DFT results

Pb4ZnSSe4 [R3m]
functional: r²SCAN
formation energy per atom: -0.53 eV per atom

orthorhombic ordered Mg0.5Zn0.5O [C222]
functional: r2SCAN+D3(BJ)-ATM
calculated E_g (direct): 2.552 eV
lab value: Mg0.5Zn0.5O (alloy, P63mc): band gap 4.5 eV (film)

monoclinic Hg3As2I2 [C2/m], pressurized to 1 GPa
functional: vdW-DF2
remark: without LO-TO splitting
highest phonon wavenumber at q = 0 (without LO–TO splitting): 211 cm^-1

orthorhombic HfTiNi2W2 [Imm2]
functional: r²SCAN
remark: doubtful: the cell and its end members may not have kept one structure
mixing energy relative to HfTiNi4 and HfTiW4 in the F-43m structure: 172.7 meV/atom

tetragonal La3ZnN [P4/mmm]
functional: TM
remark: doubtful: it includes the strain energy of another functional's geometry
formation energy per atom: -0.69 eV per atom

cubic Sr2Sn [Fm-3m], pressurized to 4 GPa
functional: r²SCAN
calculated E_g (direct): 0.547 eV

orthorhombic ordered Ga0.75Al0.25Sb [Amm2], ε = +2.4% along [001], all other strain components zero
functional: GGA-PBEsol
lowest optical-branch frequency at the BZ center (negative for an imaginary mode): 41.71 cm^-1

MoMnAl [I4mm]
functional: HSE
Debye temperature from elastic wave velocities: 573.8 K